DFT results

| formula | symmetry | case | method | remark | result | measured |
|---|---|---|---|---|---|---|
| Ca2Pd3AuSi4 | P-4m2 | - | DFT (PBEsol) | - | near-Fermi-level density of states (DOS, window half-width ≈ 0.4 eV) 0.469 states/eV per atom | - |
| ZnSe | #136 | - | r2SCAN+D3(BJ) | - | atomic volume 24 Å^3/atom | ZnSe (F-43m): volume = 22.76 Å³/atom (diffraction) |
| SrMgAl3Si | #156 | - | DFT (r2SCAN) | doubtful | E_mix (ref. SrMgSi4 and SrMgAl4, both P6/mmm) -50.93 meV per atom | - |
| Mn7VB8 | #5 | close pair | DFT (r2SCAN) | - | near-Fermi-level density of states (DOS, window half-width ≈ 0.4 eV) 0.387 states/eV per atom; degree of spin polarisation around E_F 12.73 %; total spin magnetic moment of the cell 30.02 Bohr magnetons; highest spin magnetic moment among all atomic sites 2.374 Bohr magnetons; defect–defect interaction energy (negative if attractive) -0.281 eV | - |
| V4SiSe8 | #216 | (0 0 1) facet, 5.0 Å film | DFT (PBEsol) | - | net magnetization 0.2 Bohr magnetons per atom | - |
| MgH2OCl2 | #62 | (0 0 1) facet, 16.9 Å film | hybrid DFT (HSE06) | - | computed E_g^dir 3.326 eV | - |
| La2CN3Cl | #65 | neutral interstitial C, 28-atom cell | DFT (PBEsol) | - | computed largest energy gap near the Fermi level 1.272 eV; computed highest occupied to lowest unoccupied eigenvalue gap 1.272 eV | - |
| Mn4FeNi5 | C2/m | (100) surface, 11.5 Å film | PBEsol+DMFT | - | computed E_gap 0.0 eV | - |
| BeZnSiGeAs4 | #5 | - | DFT (LDA) | doubtful: it includes the strain energy of another functional's geometry | enthalpy of formation -0.2 eV/atom | - |
| MgZr2Ir3 | P4/mmm | (110) surface, 9.3 Å film | DFT (r2SCAN) | - | average nearest-neighbor distance 2.692 Å; geometric slab thickness excluding atomic radii 7.280 Å; minimum atomic pair distance r_min 2.605 Å | - |
| D019 Ni3Sn | - | Au substituting for Sn, 1 in 6 | vdW-DF3-opt2 | - | near-Fermi-level density of states (DOS, window half-width ≈ 0.4 eV) 1.193 states/eV per atom | - |
| geikielite (MgTiO3) | R-3 | Cu substituting for Ti, 12.5% Cu | DD-PBE0 | doubtful: the run may have ended in a false, metastable or unconverged electronic or spin state | computed largest energy gap near the Fermi level 2.472 eV; computed highest occupied to lowest unoccupied eigenvalue gap 0.000 eV; highest spin magnetic moment among all atomic sites 0.736 Bohr magnetons | undoped MgTiO3 (R-3): band gap = 3.7 eV (298 K) |
| TaZn3 | #194 | (10-11) facet, 9.4 Å film | r2SCAN+SOC | - | near-Fermi-level density of states (DOS, window half-width ≈ 0.2 eV) 0.569 states/eV per atom | - |
| MoCo3Si4 | R3 | neutral N interstitial, 32-atom cell, from the pure elements | PET-OMAD-S (machine-learned potential) | - | defect formation enthalpy ΔH_f 1.1 eV | - |
| Zr3Ti4As4 | Immm | Ge substituting for As (8-fold site), 12.5% Ge | DFT (PBEsol) | - | near-Fermi-level density of states (DOS, window half-width ≈ 0.4 eV) 0.710 states/eV per atom | - |
| Ti2Ir | I4/mmm | neutral Ir-on-Ti antisite, 27-atom cell, Ir-rich | DFT (LDA) | doubtful: it includes the strain energy of another functional's geometry | defect formation enthalpy ΔH_f -0.4 eV | - |
| La2CuMn3Ge4 | #115 | neutral Ge antisite on the Mn site (site 3 of 3), 30-atom cell, from the pure elements | DFT (r2SCAN) | - | defect formation enthalpy ΔH_f 1.4 eV | - |
| paramelaconite (Cu4O3) | - | Cl substituting for O (site 1 of 2), 1 in 12 | DFT (PBEsol) | doubtful: it relaxed to a cell whose proportions differ from the given one's by over 8% | substitution energy E_sub 2.1 eV | - |
| TiMoSe4 | #8 | freestanding sheet, 1 layer | r2SCAN+D3(BJ) | - | enthalpy of formation -0.8 eV/atom | - |
| Y2CN2O2 | P63/mmc | neutral C vacancy, 42-atom cell | DFT (r2SCAN) | - | total spin magnetic moment of the cell 2 Bohr magnetons; highest spin magnetic moment among all atomic sites 0.410 Bohr magnetons | - |
| KCN6O2 | P-1 | - | DFT (PBEsol) | doubtful | m_h* (harmonic average over directions) 2.774 mₑ | - |
| HfTa2Ge2 | #127 | - | MACE-MPA-0 (machine-learned potential) | - | enthalpy of formation -0.4 eV/atom | - |
| FrRhF6 | #148 | (11-20) facet, 4.0 Å film | hybrid DFT (HSE06) | - | highest spin magnetic moment among all atomic sites 1.183 Bohr magnetons | - |
| Na2SrPbCl6 | #146 | neutral Na vacancy (site 1 of 2), 40-atom cell, from the pure elements | hybrid DFT (HSE06) | doubtful: it includes the strain energy of another functional's geometry | defect formation enthalpy ΔH_f 5.1 eV | - |